DFT results

- AuBGeS₄ [I4̄, No. 82]: vdW-DF-cx calculated band gap 1.32 eV
- NiSi [Pmmn]: DFT (r2SCAN) lattice constant a 2.969 Å, lattice constant b 3.265 Å, lattice constant c 4.668 Å, density 6.367 g/cm³, mean distance to the nearest neighbour 2.333 Å, shortest distance from Si to its first shell of neighbours 2.333 Å [observed: a = 3.027 Å (powder XRD, on the paper's own axes); NiSi (Pnma): density = 5.93 g/cm³]